Computed values

Crystal; Space group; Case; Method; Remark; Result; expt.
germanium oxide (GeO2); #205; -; hybrid DFT (HSE06); -; volume 9 A^3/atom; GeO2 (P42/mnm): volume = 9.20 Å³/atom (diffraction)
Ca6S5; #12; -; optB88-vdW; doubtful: it includes the strain energy of another functional's geometry; formation energy -2.2 eV/atom; -
GaRh2B2; #139; -; DFT (PBEsol); -; c-axis resistivity–mean free path product 35.99 10⁻¹⁶ Ω m²; -
Co5MoTi4; #123; -; SevenNet-0 (machine-learned potential); without LO-TO splitting; highest phonon wavenumber at q = 0 (without LO–TO splitting) 214 cm^-1; -
Mg2SeTe; #166; at p = 2 GPa; DFT (r2SCAN); -; volume 23 A^3/atom; -
Au3Li2CsBr6; #12; -; DFT (PBEsol); -; "one-third of the trace of the high-frequency dielectric tensor 3.735; mean long-wavelength refractive index 1.933"; -
Ti3ZrN2S2; #156; -; HSE12s; -; volume 13 A^3/atom; -
Pb2Ni2BaO7; #139; -; DFT (PBEsol); not the ground state; volume 13 A^3/atom; -
ZnMgGe; #216; -; DFT (PBEsol); doubtful: two programs disagree under PBEsol; intrinsic resistivity at 300 K 18 micro-ohm cm; -
Mg3IrAu2; P4/mmm; -; DFT (r2SCAN); -; calculated Eg 0.0 eV; -
CoMnSrAs2; #22; -; hybrid DFT (HSE06); -; calculated Eg 0.0 eV; -
AlPtS2; R-3m; -; DFT (PBEsol); -; formation energy -0.6 eV/atom; -
Si2GeP4; #74; -; WC; -; "DOS within ~0.4 eV of EF 0.404 states/eV per atom; formation energy referenced to the Fd-3m phases of Ge3P4 and Si3P4 23.43 meV/atom"; -
Pb3SnCGe3; #156; -; DFT (PBEsol); -; softest optical mode frequency at q = 0 (negative if unstable) 20.62 cm^-1; -
LuYO3; P21/m; -; hybrid DFT (HSE06); -; electron effective mass m* 0.55 m₀; -
carborundum (SiC); #44; at p = 8 GPa; PET-MAD-S 1.6 (machine-learned potential); without LO-TO splitting; highest phonon wavenumber at q = 0 (without LO–TO splitting) 939 cm^-1; SiC (3-layer polytype, F-43m) at ambient pressure: highest zone-centre phonon = 795 cm⁻¹ (Raman)
NiPdSi2; #25; -; hybrid DFT (HSE06); -; "DOS within ~0.2 eV of EF 0.207 states/eV per atom; average Fermi velocity 8.599 10⁵ m/s"; -
KRb2CsS2; #115; uniaxially strained by +3.6% along [100]; DFT (r2SCAN); -; calculated Eg 2.3 eV; -
Sr2HfO4; Pbam; -3% biaxial strain in the (001) plane; hybrid DFT (HSE06); -; "unit-cell edge length a 5.853 Å; cell length b 9.962 Å; lattice parameter c 3.411 Å; density 6.975 g/cm^3; mean NN distance 2.187 Å; shortest bond length from O to its first coordination sphere 2.030 Å"; -
zirconium monotelluride (ZrTe); #129; -; rVV10; -; volume 26 A^3/atom; ZrTe (P-6m2): volume = 23.68 Å³/atom (diffraction)
Zr2HfTi; #123; in the ScHfZr2 lattice; DFT (r2SCAN); -; "basal-plane ρλ 7.098 10⁻¹⁶ Ω m²; c-axis resistivity–mean free path product 7.318 10⁻¹⁶ Ω m²"; -
LuRbTe2; #166; -; DFT-LDA; -; formation energy -1.3 eV/atom; -
Nb2Hf2CN2; #44; -; PET-OMat-S (machine-learned potential); -; formation energy -1.1 eV/atom; -
Ni6Te3Se; #146; in the Pd6Te3Se lattice; DFT (PBEsol); -; DOS within ~0.2 eV of EF 0.523 states/eV per atom; -
AlIn3S8; Cm; -; optPBE-vdW; -; electron effective mass m* 0.24 m₀; -
InSb; R-3m; -; DFT (r2SCAN); -; "DOS within ~0.2 eV of EF 0.608 states/eV per atom; average Fermi velocity 9.759 10⁵ m/s"; -
Zn5STe4; #160; shear strain of +2.25% between the [11-20] and [0001] directions; DD-r2SCANH; -; calculated minimum direct band gap 1.668 eV; -
Cu2Au3; #71; -; SevenNet-0 (machine-learned potential); "doubtful: it relaxed to a cell whose proportions differ from the given one's by over 8%; without LO-TO splitting"; highest phonon wavenumber at q = 0 (without LO–TO splitting) 162 cm^-1; -
chalcopyrite magnesium silicon diphosphide; #122; at p = 0.5 GPa; DFT (r2SCAN); -; volume 21 A^3/atom; MgSiP2 (I-42d) at ambient pressure: volume = 20.65 Å³/atom (diffraction)
palladium diphosphide (PdP2); #15; -; DFT (r2SCAN); -; Debye temperature from elastic constants 447.9 K; -
Al2In2P3As; #156; in the Ga2Al2P3As lattice; DFT (PBEsol); without LO-TO splitting; highest phonon wavenumber at q = 0 (without LO–TO splitting) 487 cm^-1; -
Cd2Hg2Se3Te; #6; under biaxial strain of +1.5% in the (100) plane; PET-OMAD-S+D3(BJ) (machine-learned potential); -; volume 29 A^3/atom; -